DFT results

formula & case & method & remark & top zone-centre optical mode [cm^-1] & experiment \\
\hline
rutile hafnium oxide & +2.4% strain applied along the [100] axis & DFT-PBEsol & without LO-TO splitting & 790 & unstrained HfO2 (P21/c): highest zone-centre phonon 773 cm⁻¹ (Raman scattering) \\